Calculated properties

According to GGA-PBEsol, Pt3PdSi4 (Pm) (+3.6% shear strain between [001] and [100]) has a density of states within about 0.2 eV of the Fermi level of 0.235 states/eV per atom, an energy relative to the unstrained cell of 6.030 meV/atom and a shear stress of 3.608 GPa.

According to GFN1-xTB (tight binding), B1 indium nitride (remark: without LO-TO splitting) has a highest zone-center phonon frequency of 257 cm⁻¹. In the lab, InN (F-43m) shows a highest zone-centre phonon of 457 cm⁻¹ (film, Raman scattering).